Computed values

Compound  Space group  System  experiment  Functional  Remark  Result
B20 RuGe  #198  -  band gap 0.15 eV (B20 cubic, ceramic, electrical resistivity)  hybrid DFT (HSE06)  -  calculated max. energy gap near E_F 0.627 eV; calculated energy gap between occupied and unoccupied states 0.627 eV
monoclinic Al2In5Sb7  #8  substitutional tin on the indium site (site 1 of 5), site fraction 1/15  -  hybrid DFT (HSE06)  -  calculated max. energy gap near E_F 0.402 eV; calculated energy gap between occupied and unoccupied states 0.000 eV
monoclinic Sb4SSe3Te2  #8  neutral selenium monovacancy (site 3 of 3), supercell of 30 atoms  -  AK13  doubtful: the cells may differ in a second way, such as a distortion that only some of them made, so their differences needn't come from the stated change  calculated max. energy gap near E_F 0.516 eV; calculated energy gap between occupied and unoccupied states 0.516 eV
monoclinic Cd5Mg3S6Se2  #8  neutral sulfur monovacancy (site 6 of 6), supercell of 32 atoms  -  DFT-PBEsol  -  calculated max. energy gap near E_F 1.373 eV; calculated energy gap between occupied and unoccupied states 1.373 eV
monoclinic VZrO4  #12  substitutional fluorine on the oxygen site (site 2 of 4), doped with 4.17% fluorine  -  hybrid DFT (HSE06)  -  calculated max. energy gap near E_F 2.706 eV; calculated energy gap between occupied and unoccupied states 2.706 eV; net spin magnetization integrated over the cell 7 μB; maximum spin magnetic moment on a single atom 1.621 μB
monoclinic Al2MgGeN4  #6  substitutional oxygen on the nitrogen site (next to 1 Al, 1 Ge and 2 Mg), site fraction 1/16  -  hybrid DFT (HSE06)  -  calculated max. energy gap near E_F 3.352 eV; calculated energy gap between occupied and unoccupied states 0.000 eV
monoclinic AlGaMg3N4  #9  -  -  r²SCAN0  -  calculated max. energy gap near E_F 4.407 eV; calculated energy gap between occupied and unoccupied states 4.407 eV
tetragonal PdKCsH4  #119  substitutional barium on the cesium site, site fraction 1/4  -  hybrid DFT (HSE06)  -  calculated max. energy gap near E_F 3.392 eV; calculated energy gap between occupied and unoccupied states 0.000 eV
rhombohedral CdRb2Se2O6  #166  substitutional bismuth on the selenium site, site fraction 1/6  undoped CdRb2Se2O6 (R-3m): band gap 4.75 eV (powder, UV-vis diffuse reflectance)  B3LYP  -  calculated max. energy gap near E_F 3.401 eV; calculated energy gap between occupied and unoccupied states 1.919 eV; net spin magnetization integrated over the cell 1 μB; maximum spin magnetic moment on a single atom 0.244 μB
monoclinic HgCd2Te3  #9  substitutional lead on the mercury site, site fraction 1/6  -  rev-vdW-DF2  -  calculated max. energy gap near E_F 0.202 eV; calculated energy gap between occupied and unoccupied states 0.202 eV
trigonal RuBaSbO6  #149  neutral hydrogen at an interstitial site, supercell of 27 atoms  -  hybrid DFT (HSE06)  doubtful  calculated max. energy gap near E_F 1.067 eV
SrHgAs2O7  P-1  Ag substituting for Hg, 1 in 4  -  r²SCANh  doubtful  calculated max. energy gap near E_F 1.769 eV
trigonal Zn6Mg2S7Se  #156  substitutional tellurium on the sulfur site (site 4 of 7), site fraction 1/21  -  DFT-PBEsol  -  calculated max. energy gap near E_F 1.611 eV; calculated energy gap between occupied and unoccupied states 1.611 eV
triclinic Zn6HgTe7  #1  neutral zinc-on-tellurium antisite defect (site 6 of 7), supercell of 28 atoms  -  r²SCAN+D3(BJ)-ATM  -  calculated max. energy gap near E_F 0.374 eV; calculated energy gap between occupied and unoccupied states 0.374 eV
ZnN6  C2  Ge substituting for N (site 6 of 8), 1 in 48  -  BLYP  doubtful  calculated max. energy gap near E_F 1.522 eV
orthorhombic GaInBAs3  #44  -  -  DFT (r2SCAN)  -  calculated max. energy gap near E_F 0.292 eV; calculated energy gap between occupied and unoccupied states 0.292 eV
orthorhombic SrSnO3  Pnma  Y substituting for Sr, 1 in 8  undoped SrSnO3 (Pnma): band gap 3.9 eV (powder, 295 K, UV-Vis-NIR reflectance)  hybrid DFT (HSE06)  -  calculated max. energy gap near E_F 3.304 eV; calculated energy gap between occupied and unoccupied states 0.000 eV
orthorhombic GaBiO3  #54  substitutional cadmium on the bismuth site, site fraction 1/8  -  DFT-PBEsol  -  calculated max. energy gap near E_F 2.040 eV; calculated energy gap between occupied and unoccupied states 0.000 eV
monoclinic RbH4VO2F4  #15  neutral fluorine monovacancy (site 2 of 2), supercell of 24 atoms  -  DFT-PBEsol  -  calculated max. energy gap near E_F 4.111 eV; calculated energy gap between occupied and unoccupied states 0.000 eV
MnV2ZrO6  R3  Cd substituting for V (site 1 of 2), 1 in 8  -  r²SCAN+rVV10  -  calculated max. energy gap near E_F 0.331 eV; calculated energy gap between occupied and unoccupied states 0.000 eV
HfZrSSe3  P-3m1  neutral S interstitial, 48-atom cell  -  HSE06+D3(BJ)  -  calculated max. energy gap near E_F 1.008 eV; calculated energy gap between occupied and unoccupied states 1.008 eV
Cu2ZnSnS4  I-4  Pd substituting for Zn, 1 in 4  -  TASK  doubtful: the moment doesn't fit the electron count, so bands are partly filled on this k-mesh  calculated max. energy gap near E_F 0.488 eV; calculated energy gap between occupied and unoccupied states 0.000 eV
monoclinic Al2GaP2As  #8  neutral copper at an interstitial site, supercell of 36 atoms  -  hybrid DFT (HSE06)  -  calculated max. energy gap near E_F 1.974 eV; calculated energy gap between occupied and unoccupied states 0.000 eV
rhombohedral Mg4RbSb3  #166  neutral native rubidium interstitial, supercell of 32 atoms  -  rSCAN  doubtful: the moment doesn't fit the electron count, so bands are partly filled on this k-mesh  calculated max. energy gap near E_F 0.804 eV; calculated energy gap between occupied and unoccupied states 0.000 eV